DFT results

- Cd7HgSe7Te (P3m1), neutral mercury-on-selenium antisite (site 6 of 7), simulation box of 48 atoms: HSE06 computed widest DOS gap near the Fermi level E_F 0.711 eV, computed gap between the highest occupied and lowest unoccupied levels 0.000 eV
- Ca6SeTe4S (C2/m): PBEsol Voigt–Reuss–Hill shear modulus 28.55 GPa, Young's modulus E in the Hill approximation 70.57 GPa, mixing energy relative to Ca6SeTe5 and Ca6SeS5 in the C2/m structure 25.41 meV/atom, Voigt-Reuss-Hill Poisson ratio ν_VRH 0.236, longitudinal sound speed in the polycrystalline material 4.461 km s⁻¹, transverse acoustic velocity v_T in polycrystalline form 2.623 km s⁻¹
- TiTaNb2Co8 (P-4m2), neutral tantalum-on-niobium antisite, pure-element reservoirs, 24-atom supercell: MACE-MPA-0 (machine-learned potential) formation energy -0.2 eV
- (0001) calcium iridate surface (R-3), slab thickness = 9.7 Å: HSE06 computed E_gap 0.2 eV; vs lab value: bulk CaIrO3 (post-perovskite, Cmcm): band gap 0.34 eV (resistivity)
- Ca2Pt3Zn (R-3m), neutral vacant platinum site, simulation box of 24 atoms: HSE06 DOS within ~0.4 eV of E_F 0.288 states/eV per atom
- ScZr2Zn3 (P4/mmm): PET-MAD-S 1.6 (machine-learned potential) Voigt–Reuss–Hill shear modulus 26.59 GPa, Young's modulus E in the Hill approximation 72.79 GPa, c11 111.3 GPa, c12 78.83 GPa, c13 86.85 GPa, c33 103.6 GPa
- Mg2Mo3O8 (P63mc), Si substituting for Mg (4-fold site), 1 in 4: r2SCAN (remark: doubtful: this method may have relaxed the cell to another structure than the given one) energy of substitution 1.0 eV
- Zr4AgAu3Zn8 (Imm2): r²SCAN+rVV10+SOC DOS within ~0.4 eV of E_F 0.445 states/eV per atom
- LaMn2SiN (Cmcm): PBEsol (remark: not the ground state) magnetic moment per atom 0.5 μ_B/atom
- Ta6Mo (R-3): r2SCAN computed E_gap 0.0 eV
- V2MnBr6 (C2/m), neutral vacant bromine site (next to 3 V), simulation box of 27 atoms: r²SCAN+rVV10 (remark: not the ground state) total magnetization of the cell 34 Bohr magnetons, maximum local spin moment 4.625 Bohr magnetons
- Sr2AuBi, (110) surface slab, ca. 8 Å thick, outermost bismuth exchanged for antimony: HSE06 E_vac − E_CBM 2.9 eV
- Ti2Ru3Ga (P-3m1), In substituting for Ga, 1 in 6: rev-vdW-DF2 (remark: doubtful: it includes the strain energy of another functional's geometry) energy of substitution 1.2 eV
- Mg3Zn3S2Te4 (P1), copper at the magnesium position (next to 2 S and 2 Te), 1 of 9 replaced: HSE06 energy of substitution 2.6 eV
- CaCr2HfO6 (R3), neutral vacant calcium site, pure-element reservoirs, 40-atom supercell: PBEsol (remark: doubtful) formation energy 6.1 eV
- Ni3Sn2 (C2/m), Al substituting for Sn (6-fold site), 1 in 12: PBEsol energy of substitution -0.5 eV
- LaIrCoP2 (I-4m2): LDA (remark: doubtful: it includes the strain energy of another functional's geometry) heat of formation -1.0 eV per atom
- (010) Mg2Pd3Zn4 surface (C2/m), slab thickness = 3.9 Å: r2SCAN WF 3.4 eV
- Pt6ZnSb (Fm-3m), neutral vacant zinc site, pure-element reservoirs, 32-atom supercell: HSE06 (remark: doubtful: it includes the strain energy of another functional's geometry) formation energy 2.3 eV
- PdAg5 (Cmmm), gold at the palladium position, 1 of 6 replaced: LDA (remark: doubtful) DOS within ~0.4 eV of E_F 0.282 states/eV per atom
- rock-salt yttrium(III) nitride: PBEsol V/N 14 Å3/atom; vs lab value: volume 14.65 Å³/atom (diffraction)
- Mg5ZnO6 (P-3m1), indium at the zinc position, 1 of 4 replaced: r²SCAN+D3(BJ)-ATM energy of substitution 2.7 eV
- Ni3Sn (P6_3/mmc), tantalum at the nickel position, 1 of 18 replaced: r2SCAN a-axis lattice constant 5.320 angstrom, c 4.255 angstrom, mean dopant–neighbour distance over the 12 closest atoms 2.677 angstrom, lattice volume change on a per-atom basis 3.382 %
- Rb2KTeH (P4/mmm), neutral K interstitial, 40-atom cell: HSE06 computed widest DOS gap near the Fermi level E_F 3.174 eV, computed gap between the highest occupied and lowest unoccupied levels 0.000 eV